Simulation summary

| crystal | space group | system | measured | functional | remark | result |
|---|---|---|---|---|---|---|
| BaFe2S4 | P6322 | +2% uniaxial strain along [11-20], other dimensions held | - | PET-OMat-S (machine-learned potential) | - | total energy per atom referenced to zero strain 1.160 meV per atom; σ_uniaxial (tensile > 0) 0.774 GPa |
| monoclinic MgZn5O6 | #8 | ε_biax = +0.8% in the (001) plane | - | DFT-LDA | - | directionally averaged hole effective mass (harmonic mean) 0.555 m_e; total energy per atom referenced to zero strain 0.828 meV per atom; average in-plane normal stress (+ tensile, − compressive) 1.389 GPa |
| hexagonal PtGe | #186 | - | - | DFT (PBEsol) | doubtful: it includes the strain energy of another functional's geometry | energy difference ΔE with respect to the Pnma phase 376.2 meV per atom |
| WC-type MoN | - | - | - | PW91 | doubtful: it includes the strain energy of another functional's geometry | energy difference ΔE with respect to the P63mc phase 96.91 meV per atom |
| rhombohedral SnAl2GeO6 | #146 | ε_biax = +2.4% in the (0001) plane, all other strains zero | - | PBE0@PBE | - | computed smallest direct gap 3.526 eV |
| Sr2CuSbO6 | Fm-3m | +2% uniaxial strain along [001] | - | DFT (PBEsol) | - | mass density 6.174 g/cc; mean nearest-neighbour distance 2.106 Å; d_min(Cu–first shell) 1.922 Å; maximum first-shell Cu–neighbour separation r_max 2.045 Å; mean transverse normal strain -0.786 % |
| HfZn2Al | P4/mmm | - | - | PET-OMat-S (machine-learned potential) | - | arithmetic mean of the Voigt and Reuss shear moduli 58.52 GPa; Young's modulus (Voigt–Reuss–Hill average) 147.4 GPa; C11 162.4 GPa; C12 80.21 GPa; C13 68.45 GPa; C33 160.6 GPa |
| rhombohedral NiBrI | #160 | - | - | MACE-MPA-0+D3(BJ) (machine-learned potential) | - | C44 5.68 GPa; ν_H 0.273 |
| tetragonal Pb2HfZrO6 | #99 | - | - | r2SCAN meta-GGA | - | cell length a 5.834 Å; c-axis lattice parameter 4.226 Å; mass density 9.004 g/cc; mean nearest-neighbour distance 2.133 Å |
| monoclinic HfSe2O6 | #14 | - | - | DFT (PBE) | without LO-TO splitting | highest Γ-point phonon frequency 889 cm^-1 |
| tetragonal CsLaP2O7 | #123 | - | - | DFT (PBE) | - | E_form -2.08 eV atom⁻¹ |
| Cd3STe2 | I-4m2 | - | - | DFT (PBE) | - | cell volume per atom 32.6 Å^3/atom |
| 2H-CuAlO2 | #194 | -4.5% uniaxial deformation along [0001], cell otherwise fixed | - | DFT (PBEsol) | - | computed band-gap energy 2.39 eV |
| tetragonal KLiTe | #129 | ε_biax = +1.5% in the (001) plane | - | DFT (PBEsol) | - | electron band mass 0.24 m_e |
| orthorhombic Mo2SSe3 | #31 | - | - | rev-vdW-DF2 | - | directionally averaged hole effective mass (harmonic mean) 0.953 m_e |
| monoclinic CoPtNi2Si4 | #6 | ε_biax = +2% in the (010) plane | - | PET-OMat-S (machine-learned potential) | - | total energy per atom referenced to zero strain 4.000 meV per atom; average in-plane normal stress (+ tensile, − compressive) 2.511 GPa |
| tetragonal Al4AsPN2 | #111 | - | - | PET-OMAD-S (machine-learned potential) | - | K_0 116 GPa |
| rhombohedral LaYAlGaO6 | #146 | ε_biax = -3% in the (0001) plane | - | SevenNet-0+D3(BJ) (machine-learned potential) | - | cell volume per atom 10.7 Å^3/atom |
| Ruddlesden-Popper Sr2TiO4 | I4/mmm | -1.5% biaxial strain in the (100) plane | unstrained Sr2TiO4 (I4/mmm): highest zone-centre phonon = 578 cm⁻¹ (powder, Raman) | r2SCAN meta-GGA | without LO-TO splitting | highest Γ-point phonon frequency 592 cm^-1 |
| monoclinic Sn2GeSiO8 | #6 | ε_biax = +1% in the (001) plane | - | PBE+D3(BJ) | - | directionally averaged hole effective mass (harmonic mean) 1.648 m_e; total energy per atom referenced to zero strain 1.768 meV per atom; average in-plane normal stress (+ tensile, − compressive) 2.610 GPa |
| monoclinic ZrTi3N4 | #12 | - | - | WC | - | density of electronic states g(E) within roughly 0.2 eV on either side of the Fermi level 0.404 states/eV per atom |
| trigonal W2Se3Te | #156 | ε_biax = -1% in the (0001) plane | - | PBE+D3(BJ) | - | cell length a 3.300 Å; c-axis lattice parameter 13.08 Å; mass density 9.856 g/cc; mean nearest-neighbour distance 2.565 Å; d_min(Se–first shell) 2.531 Å; maximum first-shell Se–neighbour separation r_max 2.540 Å |
| CoPd | R-3m | at 3 GPa | CoPd (phase not stated) at ambient pressure: saturation moment per atom = 1.16 μB | DFT (PBEsol) | - | total magnetic moment per atom 1.07 μ_B/atom |
| orthorhombic Ba2FeSnO6 | #65 | - | - | PET-OMat-S (machine-learned potential) | doubtful | min. optical phonon freq. at Γ (imag. as negative) 94.21 cm^-1 |